Calculated properties

Formula	Space group	Case	Method	Remark	Result	experimental value
S3Se3Sn2Ti	#156	-	r2SCAN+D3(BJ)	-	softest optical mode frequency at q = 0 (negative if unstable) 20.16 cm^-1	-
Ga2SSeTe	#8	-	DFT-PBEsol	without LO-TO splitting	highest Γ-point phonon frequency 319 cm^-1	-
rhombohedral Bi	R-3m	+1.5% uniaxial strain along [1-100]	HSE12s	-	softest optical mode frequency at q = 0 (negative if unstable) 87.38 cm^-1	-
MgO8S2Sr	#164	using the CaMgS2O8 cell parameters	HSE06+BSE	-	exciton binding energy (lowest direct state) 1.098 eV; refractive index at λ = 589 nm from the Bethe–Salpeter equation 1.660	-
InSn2Te3	#164	-	DFT-HSE06	-	calculated bandgap 0.0 eV	-
CdK4N2	#166	-	rMS-RPBEl	-	CBM effective mass 0.37 m₀	-
WNb5	C2/m	on the lattice of WMo5	DFT-PBEsol	without LO-TO splitting	highest Γ-point phonon frequency 277 cm^-1	-
Fe2WZr	#123	-	DFT-PBEsol	-	K_0 210 GPa	-
Al2B3P4Sb	#160	using the Al2B3P4As cell parameters	DFT-PBEsol	-	softest optical mode frequency at q = 0 (negative if unstable) 58.46 cm^-1	-
Ir4P4STe3	#146	(0001) biaxial strain, ε = +3%	DFT-PBEsol	-	E_strain 27.06 meV per atom; average in-plane stress (σ_xx + σ_yy)/2 (tensile > 0) 7.863 GPa	-
AsGa4NPSb	#82	-	WC	doubtful: it includes the strain energy of another functional's geometry	formation energy from the elements -0.2 eV per atom	-
tungstia (WO3)	#113	-2.25% biaxial (100) strain at constant perpendicular cell length	DFT-HSE06	-	calculated direct gap E_g,dir 2.976 eV; E_strain 26.21 meV per atom; average in-plane stress (σ_xx + σ_yy)/2 (tensile > 0) 2.089 GPa	unstrained WO3 (P21/c): smallest direct gap 3.5 eV (direct optical gap, photoelectrochemical)
AlMg4Pd	#97	-	PET-OMAD-S (machine-learned potential)	without LO-TO splitting	highest Γ-point phonon frequency 330 cm^-1	-
Nb4InC2S	P-6m2	-	r2SCAN-L	-	volume 15 Å³/atom	-
Co3GeNiSi3	#146	-	SCAN	-	DOS within ~0.2 eV of E_F 0.382 states/eV per atom	-
HfSiC2	P3m1	+0.5% uniaxial strain along [0001]	PBEsol on HSE06 bands + SOC	doubtful	orientation-averaged electron mobility at room temperature 600.2 cm²/(V s); average electron mobility perpendicular to the stress at room temperature 831.6 cm²/(V s)	-
AlIn3Zn2Zr2	#69	-	DFT-HSE06	-	K_0 97 GPa	-
stannite CdCu2SiTe4	#121	(001) biaxial strain, ε = +0.5%	DFT-HSE06	-	out-of-plane strain normal to (001) -0.604 %	-
Ga2RuV5	#115	-	DFT-PBEsol	doubtful	electrical resistivity at 300 K 146 μΩ-cm	-
CdLa	#63	-	DFT-HSE06	-	K_0 34 GPa	-
Ca2SiSr	#123	-	DFT-r2SCAN	-	ρ 2.344 g/cc; mean NN distance 3.262 Å; a-axis lattice constant 3.684 Å; lattice constant c 10.22 Å; Si-site bond length averaged over the 8 nearest neighbours 3.121 Å	-
AgMoNi2	#119	-	DFT-r2SCAN	-	DOS within ~0.2 eV of E_F 0.913 states/eV per atom; average Fermi velocity 2.503 10⁵ m/s; polarization-averaged intraband plasma energy 3.682 eV; ab-plane unscreened plasma frequency 4.290 eV; c-axis Drude plasma frequency 1.968 eV; ρ_0λ averaged over transport directions 12.21 10⁻¹⁶ Ω m²	-
Fe2Pd	#65	-	DFT (LDA)	-	formation energy from the elements 0.1 eV per atom	-
Br6GeLi2Sn	#146	-	MACE-MPA-0+D3(BJ) (machine-learned potential)	-	G_H 8.36 GPa; isotropic Young's modulus in the Voigt–Reuss–Hill (VRH) scheme 22.00 GPa; stiffness matrix element C11 32.02 GPa; stiffness matrix element C12 17.78 GPa; stiffness matrix element C13 13.28 GPa; stiffness matrix element C33 27.94 GPa	-
K2Ag2Cd2Se3S	P1	-	DFT-r2SCAN	-	formation energy from the elements -0.8 eV per atom	-
Hg5Se4Te	#160	-	Stillinger-Weber (force field)	-	volume 29 Å³/atom	-
As3Ga4N	#38	using the Al4NAs3 cell parameters	SevenNet-0 (machine-learned potential)	-	softest optical mode frequency at q = 0 (negative if unstable) 49.83 cm^-1	-
Al3Ti4	#191	-	HISS	-	calculated bandgap 0.0 eV	-
BrClCuLi4N	#44	(010) biaxial strain, ε = +0.5%	WC	-	E_strain 0.288 meV per atom; average in-plane stress (σ_xx + σ_yy)/2 (tensile > 0) 0.558 GPa	-
MgSbSe2I	C2/m	+1.6% uniaxial strain along [100], other dimensions held	DFT-PBEsol	-	softest optical mode frequency at q = 0 (negative if unstable) 39.60 cm^-1; ε_∞ (isotropic average) 9.621; direction-averaged n(0) 3.102	-
NaScSeTe	I212121	-	DFT-PBEsol	-	formation energy from the elements -1.1 eV per atom	-
zinc-blende PbTe	F-43m	-	BLYP	-	volume 53 Å³/atom	PbTe (Fm-3m): volume 33.61 Å³/atom (298 K, diffraction)